Na2BeGeP2 (P3m1)
functional: PET-OMAD-S (machine-learned potential)
elastic constant C44: 21.41 GPa
Poisson's ratio (Hill average): 0.188

ordered GeSe0.5Te0.5 (P4/mmm)
functional: PET-OMat-S (machine-learned potential)
elastic constant C44: 17.50 GPa
Poisson's ratio (Hill average): 0.252
longitudinal speed of sound in a polycrystal: 4.018 km/s
transverse speed of sound in a polycrystal: 2.312 km/s
elastic Debye temperature: 261.3 K

In2Ga3P3Sb2 (R3m)
functional: PET-OMAD-S (machine-learned potential)
elastic constant C44: 23.74 GPa
Poisson's ratio (Hill average): 0.298
Vickers hardness (empirical estimate): 4.020 GPa
longitudinal speed of sound in a polycrystal: 4.271 km/s
transverse speed of sound in a polycrystal: 2.292 km/s
elastic Debye temperature: 259.2 K

Fe2PtPdNi4 (P4/mmm)
functional: LDA
elastic constant C44: 148.3 GPa
Poisson's ratio (Hill average): 0.305
longitudinal speed of sound in a polycrystal: 5.766 km/s
transverse speed of sound in a polycrystal: 3.054 km/s
elastic Debye temperature: 450.2 K

InGa5PSb5 (P3m1)
functional: PBEsol
elastic constant C44: 26.21 GPa
Poisson's ratio (Hill average): 0.267
Vickers hardness (empirical estimate): 4.335 GPa
longitudinal speed of sound in a polycrystal: 4.076 km/s
transverse speed of sound in a polycrystal: 2.298 km/s
elastic Debye temperature: 250.4 K

MgAl2P2 (P6_3/mmc)
functional: r2SCAN
elastic constant C44: 38.41 GPa
Poisson's ratio (Hill average): 0.236
longitudinal speed of sound in a polycrystal: 7.772 km/s
transverse speed of sound in a polycrystal: 4.566 km/s
elastic Debye temperature: 560.7 K

Pd2AuNiSn4 (P-3m1)
functional: MACE-MPA-0 (machine-learned potential)
elastic constant C44: 40.93 GPa
Poisson's ratio (Hill average): 0.356
longitudinal speed of sound in a polycrystal: 3.617 km/s
transverse speed of sound in a polycrystal: 1.712 km/s
elastic Debye temperature: 209.1 K

ZnMnGe (P4/nmm)
functional: PET-OMat-S (machine-learned potential)
remark: not the ground state
elastic constant C44: 39.42 GPa
Poisson's ratio (Hill average): 0.296
longitudinal speed of sound in a polycrystal: 4.927 km/s
transverse speed of sound in a polycrystal: 2.650 km/s
elastic Debye temperature: 358.5 K

ordered Hg0.5Mg0.5Te (P3m1)
functional: PET-OMat-S (machine-learned potential)
elastic constant C44: 10.74 GPa
Poisson's ratio (Hill average): 0.334
longitudinal speed of sound in a polycrystal: 3.012 km/s
transverse speed of sound in a polycrystal: 1.504 km/s
elastic Debye temperature: 152.6 K

Ni7Au2 (P-62m)
functional: r2SCAN
elastic constant C44: 24.99 GPa
largest spin moment on one atom: 0.887 μB

Al5PAs2Sb2 (I-4m2)
functional: PET-OMAD-S+D3(BJ) (machine-learned potential)
elastic constant C44: 43.33 GPa
Poisson's ratio (Hill average): 0.295
Vickers hardness (empirical estimate): 4.772 GPa
longitudinal speed of sound in a polycrystal: 5.296 km/s
transverse speed of sound in a polycrystal: 2.855 km/s
elastic Debye temperature: 329.2 K

CsCl-type ruthenium monoaluminide
functional: optB88-vdW
elastic constant C44: 117.5 GPa
Poisson's ratio (Hill average): 0.279
longitudinal speed of sound in a polycrystal: 6.537 km/s
transverse speed of sound in a polycrystal: 3.620 km/s
elastic Debye temperature: 501.4 K
measured: Poisson's ratio = 0.28 (polycrystal, experimental column of Table 8)

Mn2CrIr2CuGa2 (P-4m2)
functional: MACE-MPA-0 (machine-learned potential)
elastic constant C44: 107.3 GPa
Poisson's ratio (Hill average): 0.341
longitudinal speed of sound in a polycrystal: 4.705 km/s
transverse speed of sound in a polycrystal: 2.312 km/s
elastic Debye temperature: 322.2 K

HfSn3S8 (P3m1)
functional: PET-OMat-S+D3(BJ) (machine-learned potential)
elastic constant C44: 6.33 GPa
Poisson's ratio (Hill average): 0.265

KCuF6 (R-3)
functional: PBEsol
elastic constant C44: 4.80 GPa
longitudinal speed of sound in a polycrystal: 2.629 km/s
transverse speed of sound in a polycrystal: 1.249 km/s
elastic Debye temperature: 174.2 K

Fe3Co3Pd2 (P4mm)
functional: EAM (force field)
elastic constant C44: 107.4 GPa
Poisson's ratio (Hill average): 0.368
longitudinal speed of sound in a polycrystal: 5.165 km/s
transverse speed of sound in a polycrystal: 2.361 km/s
elastic Debye temperature: 344.0 K

B2 TiRu (Pm-3m)
functional: r2SCAN
elastic constant C44: 93.86 GPa
Poisson's ratio (Hill average): 0.280
longitudinal speed of sound in a polycrystal: 6.750 km/s
transverse speed of sound in a polycrystal: 3.731 km/s
elastic Debye temperature: 507.9 K

Cr3Ni2 (P4/mmm)
functional: PBEsol
remark: doubtful
elastic constant C44: 121.7 GPa
Poisson's ratio (Hill average): 0.342
longitudinal speed of sound in a polycrystal: 5.853 km/s
transverse speed of sound in a polycrystal: 2.868 km/s
elastic Debye temperature: 426.8 K

AgHg2GaS4 (I-42m)
functional: PBEsol
elastic constant C44: 24.68 GPa
Poisson's ratio (Hill average): 0.376
longitudinal speed of sound in a polycrystal: 3.783 km/s
transverse speed of sound in a polycrystal: 1.688 km/s
elastic Debye temperature: 198.4 K

SrCuMnGe2 (I-4m2)
functional: MACE-MPA-0 (machine-learned potential)
elastic constant C44: 45.19 GPa
Poisson's ratio (Hill average): 0.245
longitudinal speed of sound in a polycrystal: 4.298 km/s
transverse speed of sound in a polycrystal: 2.498 km/s
elastic Debye temperature: 306.1 K

CsHg4Bi3 (P4/mmm)
functional: PET-OMat-S (machine-learned potential)
elastic constant C44: 10.89 GPa
Poisson's ratio (Hill average): 0.374
longitudinal speed of sound in a polycrystal: 2.132 km/s
transverse speed of sound in a polycrystal: 0.955 km/s
elastic Debye temperature: 98.23 K

In4BNSb4 (R3m)
functional: PET-OMat-S (machine-learned potential)
elastic constant C44: 16.98 GPa
Poisson's ratio (Hill average): 0.346
Vickers hardness (empirical estimate): 2.246 GPa
longitudinal speed of sound in a polycrystal: 3.320 km/s
transverse speed of sound in a polycrystal: 1.612 km/s
elastic Debye temperature: 177.2 K

CuAl2AsSe2 (I-4m2)
functional: PET-MAD-S 1.6 (machine-learned potential)
elastic constant C44: 42.35 GPa
Poisson's ratio (Hill average): 0.292
longitudinal speed of sound in a polycrystal: 4.994 km/s
transverse speed of sound in a polycrystal: 2.705 km/s
elastic Debye temperature: 320.5 K

Zr6MnNi (I4/mmm)
functional: MACE-MPA-0 (machine-learned potential)
elastic constant C44: 40.48 GPa
Poisson's ratio (Hill average): 0.357
longitudinal speed of sound in a polycrystal: 4.574 km/s
transverse speed of sound in a polycrystal: 2.156 km/s
elastic Debye temperature: 267.2 K